[HSE] monoclinic Mg2PdAu8 (space group C2/m), (001) slab, 6.2-Å-thick slab (remark: doubtful: it includes the strain energy of another functional's geometry): E_surf = 1.1 J m⁻²
[HSE] tetragonal ordered Hf0.25Zr0.5Ti0.25N (space group P4mm), (110) slab, 11.2-Å-thick slab: density of states within about 0.2 eV of the Fermi energy = 0.315 states/eV per atom
[optB86b-vdW] trigonal Co8NiAg (space group P3m1), platinum dopant on a cobalt site (site 5 of 8), 12.5% Pt doping: density of states within about 0.4 eV of the Fermi energy = 0.973 states/eV per atom, near-E_F spin polarization = -62.31 %, net μ_spin per cell = 12.63 μ_B, largest single-site spin moment (m_max) = 1.781 μ_B
[r²SCAN] cubic MgZrIrIn (space group F-43m), cadmium dopant on an indium site, substitution level 1/8: lattice constant a = 6.597 Å, ⟨d_NN⟩ (dopant site, 8-fold coordination) = 2.848 Å, change in cell volume per atom = 0.024 %
[HSE] CaAg2Ge2 (space group I4/mmm): density of states within about 0.2 eV of the Fermi energy = 0.245 states/eV per atom
[rVV10] monoclinic Sn2GeS2Se4 (space group C2/m): shear modulus (VRH average) = 16.63 GPa, isotropic Young's modulus in the Voigt–Reuss–Hill (VRH) scheme = 43.33 GPa, ν (Hill average) = 0.303
[rVV10] 1T-SiTe2 (space group P-3m1), arsenic dopant on a tellurium site, substitution level 1/36 (remark: doubtful): density of states within about 0.4 eV of the Fermi energy = 0.511 states/eV per atom
[PBEsol+D3(BJ)] orthorhombic SrAuP (space group Cmc21) (remark: doubtful: it includes the strain energy of another functional's geometry): formation energy per atom = -0.8 eV per atom
[PET-OMat-S (machine-learned potential)] trigonal Ti2Ni3Cu (space group P-3m1): wavenumber of the lowest-lying optical phonon at the Brillouin zone centre (negative if imaginary) = 93.99 1/cm
[PBEsol+SOC] UBi (space group Fm-3m): density of states within about 0.4 eV of the Fermi energy = 2.801 states/eV per atom, largest single-site spin moment (m_max) = 2.080 μ_B, max. abs. orbital moment on a single atom = 3.435 μ_B; vs observed: ordered moment 3 μB (for U)
[HSEsol] orthorhombic MnB (space group Cmcm), (001) slab, 8.8-Å-thick slab: calculated band gap = 0.0 eV; vs observed: bulk MnB (Pnma): band gap 0 eV (a metal, no gap)
[GGA-PBEsol] rhombohedral In4Al2N3AsP2 (space group R3): density of states within about 0.4 eV of the Fermi energy = 0.303 states/eV per atom